Calculations on a neutral missing Bi atom (site 2 of 2) in a sheet of InBi₂SbTe₆ (20 atoms/cell) with PBE+D3 (remark: doubtful: the moment doesn't fit the electron count, so bands are partly filled on this k-mesh) yield a net μ_spin per cell of 0.851 μB and a maximum local spin moment of 0.196 μB. Calculations on hexagonal sodium cadmium antimonide Na₈CdSb₃ [P-6] (two solute atoms far from each other) with GGA-PBE yield a calculated energy separation between the highest filled and lowest empty states of 0.000 eV. With DFT-LDA, we obtain for the (001) surface of monoclinic magnesium metagermanate (MgGeO₃) [C2/m] (thickness t = 6.2 Å) (remark: doubtful: it includes the strain energy of another functional's geometry) an E_surf of 0.86 J/m^2. As measured, WS2 (P63/mmc) has a smallest direct gap of 1.98 eV (300 K, A exciton transition energy, exciton binding not added). With GGA-PBEsol, we obtain for hexagonal tungsten(IV) sulfide (WS₂) [P6₃/mmc] a calculated minimum direct band gap of 1.823 eV. Measurements on ZrO2 (monoclinic, P21/c) find a mean surface energy of 2.9 J/m² (surface enthalpy, hydrated surface, averaged over facets, calorimetry on nanoparticles). With MACE-MPA-0 (machine-learned potential), we obtain for the (100) surface of anatase-type ZrO2 [I41/amd] (4.0 Å film) an E_surf of 0.73 J/m^2. With GGA-PBE, we obtain for a (11-20)-oriented NiAs-type chromium(II) telluride surface (thickness t = 8.2 Å) a vacuum work function of 4.29 eV. Calculations on a neutral O vacancy (6-fold site) in Sr2RuNbO6 [I4/m] (30-atom cell, from the pure elements) with r2SCAN meta-GGA (remark: doubtful: it includes the strain energy of another functional's geometry) yield a formation enthalpy of 5.12 eV. With GGA-PBE, we obtain for C15 Co₂Hf [Fd-3m] a density of states within about 0.4 eV of the Fermi energy of 1.282 states/eV per atom, a spin polarisation near the Fermi level of -33.20 % and a maximum local spin moment of 0.677 μB. With DFT-LDA, we obtain for a neutral C interstitial in Ti6CN5 [P-1] (24-atom cell) a density of states within about 0.4 eV of the Fermi energy of 0.390 states/eV per atom. Calculations on As on the Si site in tetragonal Ge₅Si [I-4m2] (1 of 5 replaced) with r²SCAN+rVV10 yield a calculated energy separation between the highest filled and lowest empty states of 0.000 eV. Calculations on a sheet of Ta2MoO8 with r²SCAN+D3(BJ) (remark: doubtful) yield an ionization energy of 9.22 eV. With PBE+D3(BJ), we obtain for triclinic TaYBr₃Cl₅ [P1] an excess enthalpy over a mechanical mixture of P2 YTaCl₈ and P2 YTaBr₈ of 0.271 meV atom⁻¹. Calculations on a 2D slab of rhombohedral hafnium zirconium selenide HfZr₂Se₆ [R-3] (layer count 4) with GGA-PBE yield an effective mass of electrons of 0.38 m_0. Measurements on WO3 (P6/mmm) find a volume of 14.99 Å³/atom (diffraction). With BLYP, we obtain for hexagonal WO3 [P6/mmm] a volume per atom of 15.8 Å³/atom. As measured, CoTa2O6 (P42/mnm) has an optical gap of 3.22 eV (taking the gap as direct, at an unstated temperature, by diffuse reflectance, on a powder). With HSE06 hybrid DFT, we obtain for a (001)-oriented trirutile cobalt(II) tantalate surface (thickness t = 4.5 Å) a calculated energy band gap of 2.68 eV. Calculations on a neutral missing Pd atom in orthorhombic palladium diselenide (supercell of 24 atoms, under selenium-rich conditions) with MACE-MPA-0 (machine-learned potential) (remark: doubtful: it includes the strain energy of another functional's geometry) yield a formation enthalpy of -0.06 eV. Calculations on the (010) surface of Fe3Co2Ni [Cmmm] (17.5 Å film) with EAM (force field) yield an E_surf of 1.72 J/m^2. With GGA-PBE, we obtain for the (100) surface of GeZrO4 [Cmmm] (13.2 Å film) an electron affinity (EA) of 6.62 eV. Calculations on a neutral missing Te atom (site 2 of 2) in rhombohedral Zn₃Cd₂S₃Te₂ [R3m] (relative to the pure elements, supercell of 30 atoms) with SevenNet-l3i5 (machine-learned potential) yield a formation enthalpy of 2.73 eV. Measurements on SnS2 (P-3m1) find an ionisation energy of 6.44 eV (single crystal, 300 K, slight surface contamination, possible band bending, XPS). Calculations on a sheet of 4H-SnS2 [P63mc] (1 layer) with optB86b-vdW yield an ionization energy of 6.88 eV. With GGA-PBE, we obtain for rhombohedral Al₄GaAs₃Sb₂ [R3m] a B_0 of 58 GPa. When SnSe (orthorhombic (GeS-type, Pnma)) is measured, the electron affinity is 4.03 eV ((100) face, photoemission plus optical absorption). Calculations on a (001)-oriented rock-salt stannous selenide surface (thickness t = 12.1 Å) with GGA-PBEsol yield an electron affinity (EA) of 3.79 eV. With MACE-MPA-0 (machine-learned potential), we obtain for SrSnS3 [Pnma] a volume per atom of 23.4 Å³/atom. With GGA-PBEsol, we obtain for BaSrZrSnO6 [Pmmm] a highest phonon frequency at q = 0 for the cell used in the calculation of 779.0 1/cm.